- monoclinic HfO2 (P2_1/c, No. 14): GGA-PBE volume 12 Å³ per atom [lab value: volume = 11.53 Å³/atom (diffraction)]
- tetragonal barium strontium titanium oxide BaSrTi2O6 (P4mm, No. 99), +1.6% biaxial strain parallel to (001): r²SCAN volume 13 Å³ per atom
- tetragonal Pd-Cd-In-Zn compound PdCdInZn (P4mm, No. 99): MACE-MPA-0 (machine-learned potential) volume 19 Å³ per atom
- orthorhombic Cd3SSeTe (Imm2, No. 44): MACE-MPA-0 (machine-learned potential) volume 31 Å³ per atom